crystal & space group & system & theory & remark & result & measured \\
\hline
monoclinic HfO2 & P21/c & - & HSE06@PBE & - & calculated widest gap near the Fermi level 5.892 eV; calculated gap between filled and empty levels 5.892 eV & band gap 6.0 eV (monoclinic, approximate) \\
LaYO3 (lanthanum yttrium oxide) & P3m1 & calcium at the yttrium position, Ca doping level: 25% & DFT-HSE06 & - & calculated widest gap near the Fermi level 5.114 eV; calculated gap between filled and empty levels 0.000 eV; net spin moment of the cell 0.998 μB; largest spin moment on one atom 0.274 μB & - \\
Si3Ge3N8 & Pm & C substituting for N (site 5 of 8), 6.25% C & PBE0@PBE & doubtful & calculated widest gap near the Fermi level 2.564 eV & - \\
GaAl2As3 & P3m1 & neutral Ga interstitial, 24-atom cell & DFT-PBEsol & - & calculated widest gap near the Fermi level 0.567 eV; calculated gap between filled and empty levels 0.000 eV & - \\
ZnSiO3 & Imm2 & Al substituting for Zn, 25% Al & DFT-PBE & - & calculated widest gap near the Fermi level 1.920 eV; calculated gap between filled and empty levels 0.000 eV & - \\
Cd2MgZnTe4 & I-4 & - & rev-vdW-DF2 & - & calculated widest gap near the Fermi level 0.938 eV; calculated gap between filled and empty levels 0.938 eV & - \\
Ta2O5 & Cmmm & - & DFT-r2SCAN & - & calculated widest gap near the Fermi level 2.666 eV; calculated gap between filled and empty levels 2.666 eV & Ta2O5 (phase not stated): band gap 4.0 eV \\
Ge2SiN4 & P21/m & neutral native silicon interstitial, 28-site supercell & DFT-PBEsol & - & calculated widest gap near the Fermi level 1.466 eV; calculated gap between filled and empty levels 0.676 eV & - \\
HfZr3O8 & P-42m & neutral Zr vacancy (site 2 of 2), 24-atom cell & DFT-HSE06 & - & calculated widest gap near the Fermi level 2.805 eV; calculated gap between filled and empty levels 2.050 eV; net spin moment of the cell 4 μB; largest spin moment on one atom 0.698 μB & - \\
In2AlGaP3As & Amm2 & - & DFT (LDA) & - & calculated widest gap near the Fermi level 0.597 eV; calculated gap between filled and empty levels 0.597 eV & - \\
CdZn5S3Se3 & P3m1 & - & r2SCAN+D3(BJ) & - & calculated widest gap near the Fermi level 1.321 eV; calculated gap between filled and empty levels 1.321 eV & - \\
SiO2 (silica) & P6322 & neutral oxygen vacancy (site 1 of 2), 36-site supercell & HSE06@PBE & - & calculated widest gap near the Fermi level 6.733 eV; calculated gap between filled and empty levels 6.733 eV & undoped SiO2 (amorphous, fused silica): band gap 9.0 eV (298 K) \\
wurtzite aluminum nitride & - & neutral oxygen at an interstitial site, 36-site supercell & HSE06@PBE & - & calculated widest gap near the Fermi level 5.381 eV; calculated gap between filled and empty levels 5.381 eV & undoped AlN (adamantine, P63mc): band gap 6.2 eV (300 K) \\
zinc-blende titanium carbide & F-43m & - & PW91 & - & calculated widest gap near the Fermi level 0.408 eV; calculated gap between filled and empty levels 0.408 eV & - \\
LiBO2 (lithium metaborate) & P21/c & - & HSE06@PBE & - & calculated widest gap near the Fermi level 7.531 eV; calculated gap between filled and empty levels 7.531 eV & optical gap 7.56 eV (vacuum-UV transmission cutoff) \\
HfZrO4 (HZO) & I-4m2 & tantalum at the hafnium position, 1 out of 5 & DFT-PBE & - & calculated widest gap near the Fermi level 3.908 eV; calculated gap between filled and empty levels 0.000 eV & - \\